DFT results

According to r2SCAN+U+rVV10, Ag2CoCuO4 (P2/m, monoclinic) has a volume of 11.2 Å³/atom. At the r²SCAN level, MgN3Zr2 (Immm, orthorhombic) shows a volume of 11.6 Å³/atom. At the r²SCAN level, La3BiTe2 (Cmmm) shows a volume of 35.1 Å³/atom. At the r2SCANh level, Nb2O6Sr (Pnma, orthorhombic) shows a volume of 13.1 Å³/atom. In experiments on Nb2O6Sr (P21/c), the volume is 13.18 Å³/atom (diffraction). According to r2SCANh, Sc4In2O9 (P-3c1) has a volume of 12.0 Å³/atom. At the r²SCAN level, chalcopyrite AlCuTe2 shows a volume of 27.4 Å³/atom. At the r²SCAN level, NiPtF6 (R-3) shows a volume of 11.9 Å³/atom. Experimentally, it has a volume of 12.00 Å³/atom (diffraction). According to r²SCAN, O6TiZr2 (P42/mnm, tetragonal) has a volume of 12.0 Å³/atom. According to r2SCAN+rVV10, BCu2GaS4 (I-4, tetragonal) has a volume of 16.1 Å³/atom. According to r²SCAN, Au (Fm-3m) has a volume of 17.5 Å³/atom. In experiments on it, the volume is 16.96 Å³/atom (diffraction). At the r2SCAN+rVV10 level, Mg2Te3Zn (Cmc21, orthorhombic) shows a volume of 31.6 Å³/atom. According to r²SCAN, Sn3Ti5 (P63/mcm, hexagonal) has a volume of 19.0 Å³/atom. When Sn3Ti5 (P63/mcm) is measured, the volume is 19.13 Å³/atom (diffraction). According to r2SCAN+rVV10, Bi4InTe7 (P-3m1, trigonal) has a volume of 34.1 Å³/atom. According to r2SCANh, O13Rb2Ti6 (C2/m, monoclinic) has a volume of 12.9 Å³/atom. At the r2SCAN+rVV10 level, AgGaHg2S4 (Pmn21, orthorhombic) shows a volume of 23.4 Å³/atom. According to r²SCAN, Lu2S3 (R-3c) has a volume of 23.7 Å³/atom.